First-principles data

Within WC, the (11-20) surface of copper chromium disulfide (CuCrS2) (R3m) (3.5 Å thick layer) is found to have a theoretical Eg of 0.00 eV. In the lab, CuCrS2 (R3m) shows a band gap of 0.83 eV (nanostructure, UV-vis-NIR absorption).